First-principles data

| Crystal | Symmetry | Case | experimental value | Functional | Remark | Atomic volume [Å3/atom] |
|---|---|---|---|---|---|---|
| B4 Ga3 O12 Y1 | R32 | P = 16 GPa | - | HSE06 | - | 8.9 |
| Al1 Au3 Ge4 Sr2 | P$\bar{4}$m2 | -0.8% [001] uniaxial strain | - | GGA-PBEsol | - | 20.8 |
| Rh1 Sn2 | Fddd | - | Rh1 Sn2 (I4/mcm): volume 19.37 Å³/atom (diffraction) | PET-MAD-S 1.6 (machine-learned potential) | - | 20.0 |
| Au1 Cl3 | P2$_1$/c | -1% equibiaxial strain in (001) | unstrained Au1 Cl3 (P21/c): volume 26.81 Å³/atom (diffraction) | r2SCAN+D3(BJ) | - | 25.7 |
| C$_{10}$H$_{18}$Br$_2$N$_4$S$_2$Sn | P$\bar{1}$ | +1.2% [010] uniaxial strain | unstrained C10H18Br2N4S2Sn (P-1): volume 11.75 Å³/atom (293 K, diffraction) | r2SCAN+D3(BJ) | doubtful: the cells may differ in a second way, such as a distortion that only some of them made, so their differences needn't come from the stated change | 11.2 |
| C1 Ge1 Sn2 | I$\bar{4}$2d | - | - | r²SCAN | - | 21.6 |
| Au2 Sb1 Sn1 | P4/mmm | - | - | r²SCAN | - | 23.2 |
| Cd1 Ti8 | I4/mmm | - | - | r²SCAN | - | 17.7 |
| Al3 N4 Ti1 | Pm$\bar{3}$m | - | - | r²SCAN | - | 8.7 |
| Ir2 Nb5 Zr1 | P$\bar{4}$m2 | - | - | SevenNet-l3i5 (machine-learned potential) | - | 17.8 |
| ZnTiF6 | Fm-3m | - | - | PET-MAD-S 1.6 (machine-learned potential) | - | 14.6 |
| Ir3Sn4 | C2/m | -2.4% uniaxial strain along [100] | - | PET-OMAD-S (machine-learned potential) | - | 19.6 |